Computed values

| Compound | Space group | Case | measured | Functional | Remark | Mean electronic dielectric constant ε$_∞$ | Direction-averaged n(0) |
|---|---|---|---|---|---|---|---|
| Al3As2Sb | Imm2 | - | - | DFT (PBEsol) | doubtful | 10.59 | 3.254 |
| vacancy-ordered double perovskite Cs$_2$HfI$_6$ | - | +3% equibiaxial strain in (110), other strain components zero | - | DFT (PBEsol) | - | 4.159 | 2.039 |
| Ge3SiO8 | R-3 | +2.4% biaxial strain in the (0001) plane, other dimensions held | - | DFT (PBEsol) | doubtful | 5.770 | 2.402 |
| wurtzite AlSb | P6$_3$mc | +2.4% equibiaxial strain in (0001), other strain components zero | unstrained AlSb (F-43m): refractive index = 3.4 (approximate); unstrained AlSb (cubic, F-43m): electronic permittivity = 10.2 | DFT (PBE) | doubtful | 12.48 | 3.532 |
| alpha-Li$_3$N | - | - | refractive index = 2.12 (at 589 nm) | DFT (PBE) | - | 5.865 | 2.422 |
| Cs2 I6 Te1 | Fm$\bar{3}$m | applied [110]–[001] shear of +3.6% | - | DFT (PBEsol) | - | 5.952 | 2.440 |
| KSe | P-62m | - | - | DFT (PBEsol) | doubtful | 3.810 | 1.952 |
| cubic RbPbI$_3$ | Pm$\bar{3}$m | - | RbPbI3 (Pnma): electronic permittivity = 4.82 (film, refractive index from interference) | DFT (PBEsol) | doubtful | 5.691 | 2.386 |